First-principles data

Measurements on unstrained Mg3N2 (anti-bixbyite, Ia-3) find a band gap of 2.8 eV. HSE06 predicts that Mg3N2 (space group R-3c) (-1% uniaxial strain along [0001]) has a calculated E_gap of 2.34 eV.

vdW-DF predicts that BaSbAs (space group Amm2) has a calculated E_gap of 0.00 eV.

ωB97X gives BSeF (space group R3m) a calculated E_gap of 8.79 eV.

TPSSh gives Cd6Te5Se (space group Cm) (under biaxial strain of +2.25% in the (010) plane, other dimensions fixed) a calculated E_gap of 1.09 eV.

HSE06 predicts that ErGeS (space group P4/nmm) has a calculated E_gap of 0.00 eV.

PBEsol gives ZrIrAl (space group P6_3/mmc) a calculated E_gap of 0.00 eV.

HSEsol+SOC predicts that Sn2CGe (space group P3m1) has a calculated E_gap of 0.00 eV.

vdW-DF3-opt1 predicts that CoRhSi4 (space group I422) has a calculated E_gap of 0.00 eV.

HSE06 gives Rh3Sn (space group Fmmm) a calculated E_gap of 0.00 eV.

r2SCAN gives VRh2Pt (space group P4/mmm) a calculated E_gap of 0.00 eV.

In the lab, unstrained Mn (phase not stated) shows a band gap of 0 eV (a metal, no gap). HSE06 gives Mn (space group R-3m) ((0001) in-plane biaxial strain of -1%) a calculated E_gap of 0.00 eV.

r²SCAN+D3(BJ)-ATM gives BeZn3O4 (space group I-42m) (under 7.5 GPa) a calculated E_gap of 2.27 eV.

PBEsol gives K3In2Br5 (space group I4/mmm) (shear strain of +1.12% between the [110] and [001] directions) a calculated E_gap of 1.55 eV.

BEEF-vdW predicts that Cd2HgAsI3 (space group Pm) has a calculated E_gap of 0.74 eV.

HSE06 predicts that CsRbGe2F6 (space group Pm) (fixed CsKGe2F6 cell) has a calculated E_gap of 4.91 eV.

MVS gives Rb3TaSe2Po2 (space group Fmm2) a calculated E_gap of 2.16 eV.

RS-DDH predicts that tetragonal scheelite BiVO4 has a calculated E_gap of 3.36 eV.

HSE06 predicts that rock-salt TiC (+1.5% strain applied along the [110] axis) has a calculated E_gap of 0.00 eV.

LDA gives K2Li4BiAs (space group Pmm2) a calculated E_gap of 0.23 eV.

Measurements on unstrained Si3N4 (cubic spinel, Fd-3m) find a band gap of 4.8 eV (powder, soft X-ray absorption and emission spectroscopy). HSE06 predicts that gamma-Si3N4 (space group Fd-3m) (+1% biaxial strain in the (111) plane) has a calculated E_gap of 4.55 eV.

DSH predicts that Ge3S5Se (space group Cm) ((001) in-plane biaxial strain of +1%) has a calculated E_gap of 1.28 eV.

HSE06 predicts that BaSrW2O8 (space group I-4) has a calculated E_gap of 6.03 eV.

TASK gives Na3BiSe4 (space group I-42m) a calculated E_gap of 1.53 eV.

Experiment gives unstrained SnS (Pnma) a band gap of 1.09 eV. r²SCANh gives SnS (space group Cmc2_1) (under biaxial strain of -4.5% in the (001) plane, other dimensions fixed) a calculated E_gap of 1.13 eV.

LDA gives WCuAl4 (space group P4/mmm) a calculated E_gap of 0.00 eV.

optPBE-vdW gives PtAu2Zn3 (space group P4/mmm) a calculated E_gap of 0.00 eV.

GW (G₀W₀@r²SCAN) gives GeAs2Te4 (space group R-3m) (under biaxial strain of +2.4% in the (0001) plane, other dimensions fixed) (remark: doubtful) a calculated E_gap of 0.44 eV.

r²SCAN+rVV10 predicts that W2CrSe4Te2 (space group P3m1) (-3.6% strain along [0001], no Poisson relaxation) (remark: not the ground state; doubtful) has a calculated E_gap of 0.73 eV.

r2SCAN gives Y2Sc2InN5 (space group Immm) a calculated E_gap of 1.01 eV.

Experimentally, LiCuIn2Se4 (alloy, I-42d) has a band gap of 1.5 eV. PBE0-1/3 predicts that LiCuIn2Se4 (space group I-42m) has a calculated E_gap of 2.65 eV.

HSE06 gives Ca4Mg2Te5S (space group C2/m) a calculated E_gap of 2.56 eV.

r²SCAN+D3(BJ) predicts that Ga3Al3P2As4 (space group P3m1) has a calculated E_gap of 1.43 eV.